{"formula": "intermetallic Au3Pd7", "sg": "C2/m", "xc": "HSE", "calculated Eg [eV]": 0.00}
{"formula": "PrAg7O12 (praseodymium silver oxide)", "sg": "Im-3", "case": "+2.25% axial strain in the [110] direction", "xc": "HSE", "remark": "4f levels left out", "calculated Eg [eV]": 0.00}
{"formula": "barium zirconate", "sg": "I4/mcm", "case": "shear strain of +2.25% between the [110] and [001] directions", "lab value": "unstrained BaZrO3 (cubic perovskite, Pm-3m): band gap = 5.3 eV", "xc": "BLYP", "calculated Eg [eV]": 3.14}
{"formula": "Hf6TlGaN (hafnium thallium gallium nitride)", "sg": "F-43m", "xc": "HSE", "calculated Eg [eV]": 0.00}
{"formula": "intermetallic Ni4Au3In3", "sg": "P2/m", "xc": "HSE", "calculated Eg [eV]": 0.00}
{"formula": "Al2 As1 P1", "sg": "Pmn2_1", "case": "-1.2% axial strain in the [010] direction", "xc": "HSE", "calculated Eg [eV]": 2.28}
{"formula": "Fe6 N2 Si1", "sg": "P-31m", "case": "at 15 GPa", "xc": "HSE", "calculated Eg [eV]": 0.00}
{"formula": "C12H30I4N2", "sg": "C2/m", "xc": "HSE", "calculated Eg [eV]": 2.75}
{"formula": "intermetallic HfZrV4", "sg": "Cm", "case": "lattice fixed to that of ZrTaV4", "xc": "HSE", "calculated Eg [eV]": 0.00}
{"formula": "Cd2 Se3 Sn2 Te1", "sg": "C2/m", "case": "at 1.5 GPa", "xc": "WC", "calculated Eg [eV]": 0.00}
{"formula": "C15H15N3O2", "sg": "P-1", "case": "at 4 GPa", "xc": "PBEsol+D3(BJ)", "calculated Eg [eV]": 1.07}
{"formula": "CaAl2P2", "sg": "R-3m", "xc": "r²SCAN", "calculated Eg [eV]": 0.47}
{"formula": "chromium(III) oxide", "sg": "Immm", "case": "120° spiral spin structure", "lab value": "Cr2O3 (R-3c): band gap = 3.4 eV", "xc": "GGA-PBEsol", "calculated Eg [eV]": 0.61}
{"formula": "intermetallic Rh4Ru5", "sg": "I4/mmm", "case": "lattice fixed to that of Rh4Ni5", "xc": "GGA-PBEsol", "calculated Eg [eV]": 0.00}
{"formula": "Ge3 Ni2 Ru2 Si1", "sg": "Pm", "xc": "GGA-PBEsol", "calculated Eg [eV]": 0.00}
{"formula": "Hg4 S1 Te3", "sg": "P-43m", "case": "(001) in-plane biaxial strain of -0.75%", "xc": "GGA-PBEsol", "calculated Eg [eV]": 0.00}
{"formula": "As2 O6 Ra1", "sg": "P-31m", "xc": "GGA-PBEsol", "calculated Eg [eV]": 3.18}
{"formula": "Al5Sb3Se3", "sg": "Pmm2", "case": "+1.6% uniaxial strain along [010]", "xc": "HSE", "calculated Eg [eV]": 1.46}
{"formula": "Cd2 Mg5 S4 Se3", "sg": "R3m", "xc": "mBJ", "calculated Eg [eV]": 2.54}
{"formula": "C8H4P2", "sg": "P21/c", "xc": "DFT-LDA", "calculated Eg [eV]": 2.05}
{"formula": "MgLa3O (magnesium lanthanum oxide)", "sg": "Pm-3m", "case": "+1% axial strain in the [001] direction", "xc": "r²SCAN", "calculated Eg [eV]": 0.00}
{"formula": "α-tin monoxide", "sg": "P4/nmm", "lab value": "band gap = 0.7 eV", "xc": "HISS", "calculated Eg [eV]": 0.47}
{"formula": "BaTiSe3", "sg": "P4mm", "lab value": "BaTiSe3 (P31c): band gap = 0.2 eV (lowest absorption edge in polarised infrared transmission)", "xc": "r²SCAN", "calculated Eg [eV]": 0.00}
{"formula": "RbPbP (rubidium lead phosphide)", "sg": "P6_3mc", "case": "lattice fixed to that of RbPbAs", "xc": "HSE", "calculated Eg [eV]": 0.78}
{"formula": "Cs4RbKSb2", "sg": "P-62m", "case": "on the lattice of Cs4RbKBi2", "xc": "HSE", "calculated Eg [eV]": 0.61}
{"formula": "B1 S2 Se1 Y4", "sg": "Cmmm", "xc": "N12", "calculated Eg [eV]": 0.00}
{"formula": "chalcopyrite AgAlS2", "sg": "I-42d", "lab value": "band gap = 3.13 eV (single crystal, room-temperature gap)", "xc": "GGA-PBEsol", "calculated Eg [eV]": 1.79}
{"formula": "BaBi2Se6 (barium bismuth selenide)", "sg": "P-31m", "xc": "SCAN", "calculated Eg [eV]": 0.00}
{"formula": "Mo3Co2NiSi3 (molybdenum cobalt nickel silicide)", "sg": "P3m1", "case": "-2% axial strain in the [1-100] direction", "xc": "HSE", "calculated Eg [eV]": 0.00}
{"formula": "Ag2 Mn1 S4 Si1", "sg": "I-42m", "case": "120° spiral spin structure", "xc": "HSE", "calculated Eg [eV]": 2.60}
{"formula": "intermetallic Ni8CuAg", "sg": "P4/m", "case": "lattice fixed to that of Pt8CuAg", "xc": "HSE", "calculated Eg [eV]": 0.00}
{"formula": "N6 Si1 W5", "sg": "P3m1", "xc": "HISS+SOC", "calculated Eg [eV]": 0.00}